Crystal & Method & Average volume per atom [Å^3/atom] & measured \\
\hline
SrSi2-type BaSi$_{2}$ & r2SCAN meta-GGA & 25.5 & BaSi2 (P-3m1): volume = 25.20 Å³/atom (diffraction) \\